Crystal & Symmetry & System & Functional & Remark & Result & experiment \\
\hline
AlInS2 & No. 15 & - & SG4 & doubtful: the gap is so narrow that the bands may be inverted & directionally averaged hole effective mass (harmonic mean) 0.471 m₀ & - \\
NiHf & No. 129 & - & PBEsol & - & lowest optical phonon frequency at Γ (imaginary shown as negative) 100.9 cm-1 & - \\
ZnCN2 & No. 122 & 6 GPa & HSE06 & - & average volume per atom 12.1 Å³ per atom & ZnCN2 (I-42d) at ambient pressure: volume = 13.16 Å³/atom (293 K, diffraction) \\
TiZnB & P-3m1 & - & MACE-MPA-0 (machine-learned potential) & - & isotropic shear modulus μ (Hill approximation) 57.52 GPa; Hill Young's modulus EH 148.9 GPa; c11 253.4 GPa; c12 69.65 GPa; c13 67.13 GPa; c33 185.7 GPa & - \\
InTlCs2I4 & No. 10 & - & r2SCAN & without LO-TO splitting & ω_max(Γ) 69 cm-1 & - \\
Ga3BNSb3 & Amm2 & - & optB86b-vdW & - & density of electronic states g(E) within roughly 0.2 eV on either side of the Fermi level 0.205 states/eV per atom & - \\
InB4P4Sb & No. 44 & - & PBEsol & - & density of electronic states g(E) within roughly 0.2 eV on either side of the Fermi level 0.108 states/eV per atom; isotropic shear modulus μ (Hill approximation) 78.23 GPa; Hill Young's modulus EH 194.1 GPa; Poisson's ratio (Voigt–Reuss–Hill average) 0.241; empirically estimated Vickers hardness 11.81 GPa; longitudinal wave velocity of the polycrystalline aggregate 7.149 km s⁻¹ & - \\
RuTi2Si2 & No. 71 & - & PBEsol & without LO-TO splitting & ω_max(Γ) 514 cm-1 & - \\
Cd5S2Se2Te & R3m & - & PBEsol & - & ΔEf -0.54 eV atom⁻¹ & - \\
AlGaAs2 & No. 156 & - & PET-MAD-S 1.6 (machine-learned potential) & - & average lattice thermal conductivity at 300 K 42.33 W m-1 K-1; lattice thermal conductivity perpendicular to the c axis at 300 K 45.28 W m-1 K-1; κL along the c axis at 300 K 36.43 W m-1 K-1; κl,avg (300 K, no isotope scattering) 43.19 W m-1 K-1 & Al0.5Ga0.5As (alloy, F-43m): thermal conductivity = 11 W/(m K) (alloy) \\
Ta5Pt & Cmmm & - & MACE-MPA-0 (machine-learned potential) & - & bulk modulus B 234 GPa & - \\
Al3NiCoRu & No. 99 & - & r2SCAN+rVV10 & - & average volume per atom 12.1 Å³ per atom & - \\